DFT results

SnPdY (P6̄2m, No. 189); hybrid DFT (HSE06); calculated band gap 0.00 eV
Sr₄As₂N (I4/mmm, No. 139), on the lattice of Sr4Au2N; mTASK; calculated band gap 0.00 eV
Al₄Ru₃Fe (P4/mmm, No. 123); hybrid DFT (HSE06); calculated band gap 0.00 eV
HfCu₂Ba₂Se₄S (Cm, No. 8); hybrid DFT (HSE06); calculated band gap 0.85 eV
BiZr₂Sc₂Sb (I4mm, No. 107), on the lattice of Sc2Ti2BiSb; DFT (PBEsol); calculated band gap 0.00 eV
Pb₃Mg₂S₅ (R3̄m, No. 166), +2% uniaxial strain along [1-100], other dimensions held; PBEsol0; calculated band gap 1.27 eV
InBNP (P3m1, No. 156); PBEsol0; calculated band gap 1.42 eV
ZnAgRbS₂ (C2/c, No. 15); DFT (r2SCAN); calculated band gap 1.61 eV; vs experimental value: ZnAgRbS2 (alloy, I4/mmm): band gap = 2.05 eV (UV-vis diffuse reflectance)
ordered CdS₀.₂Se₀.₄Te₀.₄ (R3m, No. 160); hybrid DFT (HSE06); calculated band gap 1.01 eV
Tl₃CuSb₂Te₂ (P4̄m2, No. 115); rev-vdW-DF2; calculated band gap 0.00 eV
Au₃Ba₂Si (Pmm2, No. 25); hybrid DFT (HSE06); calculated band gap 0.00 eV
ordered ZrS₀.₅Se₀.₅Te (P3m1, No. 156), -3% biaxial strain in the (0001) plane, other dimensions held; DFT (LDA); calculated band gap 0.00 eV